Simulation summary

Crystal & Space group & Case & observed & Functional & Volume [Å³ per atom] \\
\hline
InO & I4/mmm & at 2 GPa & - & DFT (r2SCAN) & 18 \\
PbSnO$_3$ & R3m, rhombohedral & - & PbSnO3 (Fd-3m): volume 15.39 Å³/atom (diffraction) & r²SCAN+rVV10 & 14 \\